DFT results

| formula | symmetry | case | theory | result | measured |
|---|---|---|---|---|---|
| EuGe2-type CaSi₂ | P-3m1, No. 164 | - | DFT (PBEsol) | volume 21 Å³/atom | volume 22.25 Å³/atom (diffraction) |
| O2 V1 | P4₂/mnm, No. 136 | in the unit cell of SnO₂ | DFT (PBEsol) | lowest optical phonon at the zone centre (negative if imaginary) -388.1 cm⁻¹ | - |
| Ag3 Cu2 Ni1 Sn2 | R3m, No. 160 | - | LAK | density of states within about 0.2 eV of the Fermi level 0.345 states/eV per atom | - |
| Al4TeSeS2 | Pm | - | PBEsol+SOC | hole mass (harmonic mean over directions) 0.846 m_e | - |